With r2SCAN+rVV10, we obtain for SrSbF5 (Pbcm) an E_form of -3.31 eV atom⁻¹.
With r2SCAN, we obtain for a (114)-oriented surface of KAgSn3 (I4mm) a surface energy σ of 0.46 J m⁻².
Calculations on Hf5CuPb3 (P63/mcm) with r2SCAN yield a volume per atom of 21.1 Å³ per atom.
With r2SCAN, we obtain for the (10-13) surface of HoMn6Sn6 (P6/mmm) (remark: perhaps lowered by a distortion) a surface energy σ of 1.03 J m⁻².
With r2SCAN's bands fitted to HSE06's (with spin-orbit coupling), we obtain for Au4SnO4 (P42/n) a HSE06 band gap of the underlying bands, including spin–orbit coupling of 0.78 eV.
With r2SCAN+U, with HSE06's ε∞, we obtain for Mn2FeTaO6 (R3) a maximum zone-center phonon frequency with LO-TO splitting of 789 cm-1 and a maximum principal refractive index n_max of 2.27.
With r2SCAN, we obtain for a (0001)-oriented surface of Hf2CO (R-3m) an E_vac − E_F of 4.36 eV.
With DD-RSH-CAM with spin-orbit coupling, we obtain for MgZn2Se3 (Cmc21) a theoretical E_gap of 3.47 eV.
With r2SCAN, we obtain for CaAu6Bi2 (P3m1) a width of the spectral range with hyperbolic behavior of 0.00 eV, a chroma of 3, a lightness in CIE L*a*b* colour space of 82, a CIELAB red–green component of -2, a b* of 2 and a minimum plasma energy over polarizations of 1.82 eV.
Calculations on Na4ZnP2 (R-3m) with perturbation theory (r2SCAN) yield an AMSET input high-frequency relative permittivity of 5.0.
With HSE06, we obtain for Be2PbSiP4 (I-4) a theoretical minimum direct energy gap of 1.39 eV.
Calculations on Ni4Si (Cmmm) with r2SCAN yield a density ρ of 8.37 g cm⁻³, a formation energy with respect to competing phases of 25 meV/atom, a cohesive energy of the solid of 4.98 eV atom⁻¹ and an electronic density of states at the Fermi level N(E_F) of 0.84 per eV per atom.
With r2SCAN, we obtain for Al2GeSe (I-42d) a theoretical E_gap of 1.53 eV.
Calculations on YS2 (yttrium disulfide) (C2/m) with r2SCAN yield a magnetization M of 0.00 μB/atom.
Calculations on ZnGa4As4S (R3m) with HSE06 yield an aa component of the lattice thermal conductivity tensor at 300 K (phonon Boltzmann equation, DFT-HSE06) of 22.03 W m⁻¹ K⁻¹, a bb component of the lattice thermal conductivity tensor at 300 K (BTE with HSE06 force constants) of 22.03 W m⁻¹ K⁻¹, a HSE06 lattice thermal conductivity κ_lat in the c direction at 300 K from the phonon Boltzmann equation of 16.83 W m⁻¹ K⁻¹, a phonon mean free path at 50% cumulative lattice thermal conductivity at 300 K (BTE, HSE06) of 222.2 nm, an orientation-averaged phonon thermal conductivity at 300 K excluding phonon-isotope scattering (BTE with the HSE06 hybrid functional) of 20.66 W m⁻¹ K⁻¹ and a four-phonon scattering fraction for heat-carrying phonons at 300 K (BTE, HSE06) of 9.0 %.
With r2SCAN, we obtain for a (001)-oriented surface of NbCoB2 (Pnma) an E_vac − E_F of 4.60 eV.
With Boltzmann equation in r2SCAN, we obtain for Li2CdSiTe4 (I-42m) a relative coherence contribution to the lattice thermal conductivity at 300 K (BTE, r2SCAN) of 1.80 %, a max/min LTC anisotropy at 300 K (DFT-r2SCAN + BTE) of 1.67, a lowest principal lattice thermal conductivity at 300 K from the phonon Boltzmann equation with r2SCAN force constants of 2.45 W m⁻¹ K⁻¹, a mean phonon Γ/ω at 300 K (r2SCAN BTE) of 1.38 % and a directionally averaged lattice contribution to the thermal conductivity at 300 K (DFT, r2SCAN) of 3.5 W m⁻¹ K⁻¹.
Calculations on Zn3In2O6 (P1) with r2SCAN yield a high-frequency dielectric constant ε_∞ (r2SCAN) of 4.39.
With r2SCAN, we obtain for V2Cu (P21/m) a B_0 of 161 GPa.
With r2SCAN, we obtain for inverse Heusler Fe2CoSi (F-43m) a width of the spectral range with hyperbolic behavior of 0.00 eV, a chroma of 3, a lightness in CIE L*a*b* colour space of 83, a CIELAB red–green component of 0.00, a b* of 3 and a minimum plasma energy over polarizations of 5.28 eV.
Calculations on ZnInGaTe4 (I-4) with r2SCAN yield a phonon thermal conductivity κ_ph in the direction where it is highest, from the Boltzmann equation with r2SCAN at 300 K of 4.67 W m⁻¹ K⁻¹.
With r2SCAN, we obtain for LiBaSbS3 (Pbam) an E_form of -1.40 eV atom⁻¹.
Calculations on Ga3BN4 (Cm) with r2SCANh yield a magnetization M of 0.00 μB/atom.
With PBEsol, we obtain for a (111)-oriented surface of C54 titanium disilicide (Fddd) a surface energy σ of 1.89 J m⁻².
With HSE06, we obtain for LaCdSbO (P4/nmm) a theoretical minimum direct energy gap of 1.47 eV, a density ρ of 7.00 g cm⁻³ and a formation energy with respect to competing phases of -21 meV/atom.
Calculations on Ag2SiS3 (Cmc21) with HSE06 yield a volume per atom of 21.7 Å³ per atom.
With r2SCAN+rVV10, we obtain for Bi4Te3Se3 (R3m) a volume per atom of 32.0 Å³ per atom.
With r2SCAN, we obtain for La3In7 (Cmmm) a magnetization M of 0.00 μB/atom.
With r2SCAN+U, we obtain for Nb4VO12 (P1) a volume per atom of 12.6 Å³ per atom.
With r2SCAN, we obtain for stannite Cu2ZnSiTe4 (I-42m) a high-frequency dielectric constant ε_∞ (r2SCAN) of 11.14.
With HSE06+D3, we obtain for PbZrS3 (Pnma) a volume per atom of 22.5 Å³ per atom. Experimentally, PbZrS3 (Pnma) has a volume of 23.63 Å³/atom (diffraction).
With r2SCAN+U, we obtain for Ca2CuSb2O8 (C2/m) an E_form of -2.13 eV atom⁻¹.